First-principles data

Formula, Space group, System, Functional, Remark, Result, measured
Sr2Al3GaS4Se4, Pm, -, PBEsol, -, hole eff. mass (directional harmonic avg.) 0.741 m0; Hill-averaged shear modulus GH 22.65 GPa; VRH-averaged elastic modulus E 56.44 GPa; maximum zone-centre phonon frequency ω_max of the modelled cell 468.9 cm^-1; formation energy referenced to the Cccm phases of SrGa2S2Se2 and SrAl2S2Se2 0.404 meV atom⁻¹; Poisson's ratio from the Hill-averaged bulk and shear moduli 0.246, -
Na2ZnSiSe4, I-42m, -, MACE-MPA-0 (machine-learned potential), -, formation enthalpy -0.80 eV atom⁻¹, -
BaCaSbF, P4/nmm, -, HSE06, without LO-TO splitting, highest Γ-point phonon frequency 236 cm^-1, -
CsRbGeBr4, I4mm, -, MACE-MPA-0+D3(BJ) (machine-learned potential), -, "C44 3.53 GPa; Poisson's ratio from the Hill-averaged bulk and shear moduli 0.305; longitudinal acoustic velocity (polycrystalline average) 2.619 km s⁻¹; speed of sound (shear waves, polycrystal) 1.386 km s⁻¹; θD from elastic constants 137.0 K", -
barium nickel bromide BaNiBr6, R-3m, -, PBEsol, -, cell volume per atom 27.4 Å3/atom, -
BaMg2SeS2, Immm, -, PET-OMat-S+D3(BJ) (machine-learned potential), -, cell volume per atom 23.7 Å3/atom, -
GeSc2S4, R3m, -, rVV10, -, calculated band-gap energy 0.25 eV, -
HfRhPdZn, I-4m2, on the lattice of HfRhNiZn, LDA, -, density of states N(E) averaged over approximately EF ± 0.2 eV 0.285 states/eV per atom; average band velocity magnitude at EF 6.845 10⁵ m/s, -
titanium niobium carbide TiNbC, R3m, -, HISS+SOC, -, density of states N(E) averaged over approximately EF ± 0.2 eV 0.498 states/eV per atom; average band velocity magnitude at EF 4.890 10⁵ m/s, -
Eu4PtPd, C2/m, -, optB88-vdW+U+SOC, -, density of states N(E) averaged over approximately EF ± 0.2 eV 0.380 states/eV per atom; largest local magnetic moment (spin contribution) 6.717 Bohr magnetons; max. abs. orbital moment on a single atom 0.031 Bohr magnetons, -
zirconium hafnium niobium nitride ZrHfNbN3, P3m1, -, r2SCAN, without LO-TO splitting, highest Γ-point phonon frequency 535 cm^-1, -
cinnabar (mercury sulfide), -, -, PET-OMAD-S (machine-learned potential), without LO-TO splitting, highest Γ-point phonon frequency 329 cm^-1, highest zone-centre phonon 342 cm⁻¹ (Raman and infrared spectroscopy)
wurtzite aluminum nitride, P63mc, -, PET-OMAD-S (machine-learned potential), -, K0 193 GPa, bulk modulus 202 GPa (wurtzite)
PbLa2SnO6, R3, -, r2SCAN, -, formation enthalpy -2.59 eV atom⁻¹, -
Y-Zn-Al-Ga compound Y6Zn3AlGa2, Immm, +1.2% uniaxial strain along [001], PBEsol, -, wavenumber of the lowest-lying optical phonon at the Brillouin zone centre (negative if imaginary) 54.67 cm^-1, -
manganese chromium boride MnCrB2, Amm2, -, HSE06, -, density of states N(E) averaged over approximately EF ± 0.2 eV 0.243 states/eV per atom; spin polarization near EF -2.03 %; largest local magnetic moment (spin contribution) 3.319 Bohr magnetons, -
indium aluminum phosphide In6AlP7, I-4m2, -, r2SCAN, without LO-TO splitting, highest Γ-point phonon frequency 414 cm^-1, -
barium hafnium phosphide BaHfP2, R-3m, -, PET-OMat-S (machine-learned potential), -, wavenumber of the lowest-lying optical phonon at the Brillouin zone centre (negative if imaginary) 81.51 cm^-1, -
sodium yttrium osmium hydride NaYOsH6, F-43m, -, RPA@r2SCAN, -, formation enthalpy -0.51 eV atom⁻¹, -
C16 Zr2Ni, I4/mcm, +1.5% uniaxial strain along [110], HSE06, -, calculated band-gap energy 0.00 eV, "unstrained Zr2Ni (I4/mcm): band gap 0 eV (a metal, no gap)"
magnesium zinc oxide Mg3Zn2O5, C2/m, "+1.5% biaxial strain in the (010) plane, other dimensions held", rigid-ion Morse (force field), without LO-TO splitting, highest Γ-point phonon frequency 639 cm^-1, -
indium aluminum phosphide InAl5P6, C222, -, PBEsol, -, static εr 11.0, -
cesium rubidium silver fluoride Cs2RbAgF4, Immm, -, LDA, -, electron band mass 0.69 m0, -
A15 Nb3Ir, -, -, PBEsol, -, "maximum zone-centre phonon frequency ω_max of the modelled cell 291.7 cm^-1; Poisson's ratio from the Hill-averaged bulk and shear moduli 0.304; longitudinal acoustic velocity (polycrystalline average) 5.721 km s⁻¹; speed of sound (shear waves, polycrystal) 3.037 km s⁻¹; θD from elastic constants 395.5 K", Debye temperature 377 K (A15)
CuC4N3, Ima2, -, sX-LDA, -, calculated lowest direct bandgap 4.269 eV, -
CaZnAl, P4/nmm, -, r2SCAN, -, electrical resistivity at 300 K 22.1 uOhm cm, -
Al5As2Sb3, R-3m, -1% biaxial strain in the (11-20) plane, r2SCAN, -, unit-cell edge length c 49.31 angstrom; mass density 5.119 g cm⁻³; average nearest-neighbor distance 2.698 angstrom; min. Sb–1NN distance 2.808 angstrom; d_max from Sb to its first coordination shell 2.892 angstrom; (11-20) out-of-plane strain 0.996 %, -
Ca2LaC2, R-3m, -, RPA@r2SCAN, -, formation enthalpy 0.34 eV atom⁻¹, -
VWS2Te2, P3m1, on the lattice of NbWS2Te2, rVV10, -, net magnetic moment μ 0.13 Bohr magnetons per atom, -
Zr-Rh-Sn compound Zr6RhSn, Pm-3, -, r2SCAN, -, formation enthalpy -0.37 eV atom⁻¹, -
Ta-Ir-Ni-Zn compound TaIrNiZn, I-4m2, -, LDA, -, formation enthalpy -0.43 eV atom⁻¹, -
BiInSb2Te6, Imm2, -, PBEsol, -, K0 49 GPa, -